Compound, Symmetry, experiment, Method, Result
Cu2GeTe3, Cc, -, HSE06, calculated E_g (direct) 0.31 eV; calculated fundamental gap including spin–orbit effects 0.00 eV
tetragonal Tl4PbSe3, P4/ncc, "band gap 0.34 eV (tetragonal, single crystal, ellipsometry / UV-vis diffuse reflectance)", HSE06, calculated E_g (direct) 0.37 eV; calculated fundamental gap including spin–orbit effects 0.07 eV; calculated minimum direct band gap with spin-orbit coupling 0.07 eV
orthorhombic KAgPuS3, Cmcm, -, r2SCAN+rVV10, calculated E_g (direct) 0.59 eV; calculated fundamental gap including spin–orbit effects 0.28 eV
Ge, -, -, HSE06, calculated E_g (direct) 0.77 eV; calculated fundamental gap including spin–orbit effects 0.68 eV